monoclinic ordered Hf0.25Ti0.75Si [P21/m], P21/m configuration, 40% heteroatomic pairs by RPBE -> density of states within about 0.4 eV of the Fermi energy 0.386 states/eV per atom
hexagonal zirconium nitride [P63/mmc], -1% [1-100] uniaxial strain by DFT (PBEsol) (remark: doubtful) -> avg. Fermi velocity vF 4.648 10⁵ m/s
tetragonal AgCu2Ni [P4/mmm] by r2SCAN meta-GGA -> mean atomic volume 12.6 Å3/atom
rhombohedral TaAgN2 [R-3m] by PET-OMAD-S (machine-learned potential) -> mean atomic volume 12.2 Å3/atom
monoclinic GaAlInAs3 [Cm] by PET-MAD-S 1.6 (machine-learned potential) -> frequency of the lowest Γ-point optical mode (negative values denote imaginary frequencies) 48.55 cm-1
hexagonal ordered Ta0.5Nb0.5C [P-6m2] by DFT (PBE) -> formation energy -0.47 eV atom⁻¹
PtHfSe2Te2, atomically thin sheet by DFT-LDA -> calculated min. direct gap 0.585 eV
PbTiO2Te [I4mm] by PET-OMAD-S (machine-learned potential) -> mean atomic volume 17.1 Å3/atom
trigonal GaIn2AsSb2 [P3m1], +1% [1-100] uniaxial strain by DFT (PBE) -> avg. transverse strain εT -0.285 %
Cu2CoMnO4 [I-4m2], +1% biaxial strain in the (001) plane by LDA+U (remark: doubtful) -> density of states within about 0.2 eV of the Fermi energy 0.535 states/eV per atom, spin polarization P close to the Fermi level -37.12 %
rhombohedral Sn2CGe [R3m], -1% [1-100] uniaxial strain by DFT (PBEsol) -> cell parameter a 3.873 Å, lattice constant c 19.88 Å, D_calc 6.169 g/cm3, mean nearest-neighbour (NN) spacing 2.311 Å, shortest center-to-vertex distance in the Sn coordination polyhedron 2.196 Å, largest Sn–ligand distance in the first coordination shell 2.330 Å
4H-silicon carbide, +2.25% (0001) biaxial strain by MEAM (force field) (remark: without LO-TO splitting) -> ω_max(Γ) 1157 cm-1; vs observed: unstrained SiC (3-layer polytype, F-43m): highest zone-centre phonon = 795 cm⁻¹ (Raman)
Sr2HfNbO6 [I4/m], -2.25% biaxial strain in the (100) plane by PET-OMat-S (machine-learned potential) -> mean atomic volume 13.4 Å3/atom
Cu2CoAl [P-3m1], +1.5% uniaxial strain along [0001], other dimensions held by DFT (PBEsol) -> density of states within about 0.4 eV of the Fermi energy 0.711 states/eV per atom, highest spin magnetic moment among all atomic sites 1.767 Bohr magnetons
monoclinic MnCd2MgS4 [Pm], +5.4% shear, axes [100] and [001] by r2SCAN meta-GGA -> highest spin magnetic moment among all atomic sites 4.243 Bohr magnetons
orthorhombic PbSi3C2Ge2 [Amm2] by MACE-MPA-0 (machine-learned potential) (remark: doubtful: it relaxed to a cell whose proportions differ from the given one's by over 8%) -> formation energy 0.41 eV atom⁻¹
ordered Sn0.5Ge0.5Bi2Te4, atomically thin sheet, uniaxial strain εyy = +3%, y in-plane and ⊥ shortest lattice vector by rev-vdW-DF2 -> IP 5.10 eV
HgPb2TeO6 [Fm-3m] by DFT (PBE) -> D_calc 9.276 g/cm3, mean nearest-neighbour (NN) spacing 2.180 Å, cell parameter a 8.437 Å, average distance from the Hg site to its 6 nearest neighbors 2.283 Å
ordered In0.5AlGa0.5Se3, atomically thin sheet by optB88-vdW (remark: doubtful) -> electron affinity (EA) 5.47 eV
monoclinic ordered Sn0.5Si0.5O2 [P2] by DFT (PBE) -> calculated band gap 2.76 eV
GeSi4C [P3m1], +2% biaxial strain in the (0001) plane, other dimensions held by DFT (PBEsol) (remark: doubtful) -> E_strain 8.546 meV/atom
rhombohedral rubidium hexafluoroantimonate [R-3], at the lattice parameters of CsSbF6 by PBE0@PBE -> calculated band gap 8.18 eV
GaB2Al3N6 [P31m] by PET-OMat-S (machine-learned potential) -> Voigt–Reuss–Hill shear modulus 137.1 GPa, modulus of elasticity (Hill average) 341.9 GPa, elastic tensor component C11 414.8 GPa, elastic tensor component C12 142.4 GPa, elastic tensor component C13 103.3 GPa, elastic tensor component C33 498.8 GPa
rhombohedral cadmium zirconate [R3c] by r2SCAN meta-GGA -> elastic tensor component C13 124.3 GPa, elastic tensor component C33 215.7 GPa, elastic tensor component C44 73.84 GPa, VRH Poisson's ratio 0.322, longitudinal sound velocity vl (polycrystalline) 6.514 km s⁻¹, aggregate shear-wave velocity VS 3.336 km s⁻¹